| compound | symmetry | system | experiment | method | remark | result |
|---|---|---|---|---|---|---|
| CuRhMg₄ | #97 | (100)-oriented surface, thickness t = 9.5 Å | - | DFT-PBEsol | - | average DOS within approximately ±0.2 eV of the Fermi level 0.413 states/eV per atom |
| IrO2 | P42/mnm | - | volume 10.68 Å³/atom (diffraction) | vdW-DF3-opt2 | - | average volume per atom 10.8 Å3/atom |
| Ba6Ni5O15 | R32 | Ge substituting for Ni (site 3 of 3), 1 in 5 | - | DFT-HSE06 | - | theoretical max. energy gap near EF 2.611 eV; theoretical HOMO-LUMO gap 2.611 eV; net spin magnetisation per cell 2 μB; maximum spin magnetic moment on a single atom 1.698 μB |
| Ag₂ClBr | #42 | (010)-oriented surface, thickness t = 17.7 Å | - | MGGAC | - | electron affinity χ 4.14 eV |
| Cu₂CaO₃ | #59 | - | - | SevenNet-0 (machine-learned potential) | - | average volume per atom 12.7 Å3/atom |
| Hf2ZrC2 | R-3m | Nb substituting for Zr, 1 in 7 | - | r2SCAN+SOC | - | average DOS within approximately ±0.4 eV of the Fermi level 0.461 states/eV per atom |
| InSnRbCl₆ | #149 | - | - | r2SCAN+D3(BJ)+SOC | - | electron effective mass 1.16 mₑ |
| Ir₃HfB₄ | #176 | neutral Hf_Ir, relative to the pure elements, supercell of 32 atoms | - | rev-vdW-DF2 | doubtful: it includes the strain energy of another functional's geometry | E_form 0.12 eV |
| K₂TeIBr₃ | #42 | - | - | DFT-HSE06 | - | theoretical bandgap energy 2.57 eV |
| Nb3WMo2 | - | (010) film, about 8 Å thick ({100} on the underlying tetragonal axes) | - | DFT-HSE06 | - | theoretical bandgap energy 0.00 eV |
| Ga₄₀Mo₈Ge | #148 | neutral V_Ga (site 7 of 8), cell size N_atoms = 49 | - | DFT-r2SCAN | - | average outward relaxation of the first-neighbor shell around the defect -0.072 Å; largest displacement magnitude among host-lattice atoms 0.621 Å |
| Pd7AlGe2 | I4/mmm | - | - | PET-MAD-S 1.6 (machine-learned potential) | - | lowest ω_opt(Γ) (< 0 if imaginary) 76.56 cm-1 |
| Ni3CuAl4 | Im-3m | neutral Al vacancy, 32-atom cell | - | vdW-DF2 | - | average DOS within approximately ±0.4 eV of the Fermi level 0.372 states/eV per atom |
| Cd₃MgTe₄ | #25 | I_Te (next to 4 Cd), x_I = 25% | - | DFT-r2SCAN | - | unit-cell parameter a 4.697 Å; b-axis lattice constant 9.466 Å; lattice parameter c 6.726 Å; avg. dopant–NN distance (4 neighbors) 3.102 Å; change in average atomic volume 7.180 % |
| CuAuCa₂P₂ | #187 | - | - | DFT-r2SCAN | doubtful: the average over energy may be far from the value at the Fermi level itself, and can even change the other way | average DOS within approximately ±0.4 eV of the Fermi level 0.225 states/eV per atom |
| Cu3AgZn2Si2S8 | C2 | - | - | DFT-PBEsol | - | isotropic aggregate VP 5.540 km s⁻¹; vt (polycrystal) 2.784 km s⁻¹; ΘD (elastic) 353.5 K |